* MgAg<sub>2</sub>TiSe<sub>4</sub> [#82]: PET-OMat-S (machine-learned potential) bulk modulus 47 GPa
* C<sub>4</sub>H<sub>10</sub>N<sub>2</sub>O<sub>4</sub> [#19]: optB88-vdW theoretical smallest direct gap 4.876 eV; vs measured: optical gap 5.1 eV (single crystal, UV-vis absorbance and diffuse reflectance edge)
* MoIr<sub>2</sub> [#191]: MACE-MPA-0 (machine-learned potential) volume 15 Å³ per atom
* La<sub>2</sub>ScGaO<sub>6</sub> [#12], at the lattice parameters of La<sub>2</sub>ScAlO<sub>6</sub>: r2SCAN+rVV10 hole mass (harmonic mean over directions) 1.205 m_e
* In<sub>4</sub>GaScAs<sub>6</sub> [#25]: DFT (r2SCAN) electron effective mass 0.09 electron masses
* CrCo<sub>7</sub> [#123]: PBEsol+SOC (remark: doubtful) magnetic moment 0.9 μB per atom
* cubic CaSiO3 perovskite [Pm-3m], at 3 GPa: AM05 hole mass (harmonic mean over directions) 0.866 m_e
* Co<sub>6</sub>TiSi<sub>4</sub> [#187], at 4 GPa: DFT (PBEsol) volume 11 Å³ per atom
* oxygen [#136], at 8 GPa: sX-LDA (remark: doubtful: the result may have an error that comes from the set-up or the analysis) onset of strong absorption (10 per μm) 8.993 eV, reflectance at 589 nm 3.447 %, refractive index at 589 nm 1.456, refractive index at 193 nm 1.548; vs measured: O2 (solid) at ambient pressure: refractive index 1.25 (4 K)
* MnPbTeO<sub>6</sub> [#149]: DFT (PBEsol) (remark: not the ground state) volume 13 Å³ per atom
* ordered RhSbSe<sub>0.25</sub>S<sub>0.75</sub> [#146]: hybrid DFT (HSE06) electron effective mass 1.61 electron masses
* CdAsP [C2]: DFT (PBEsol) volume 20 Å³ per atom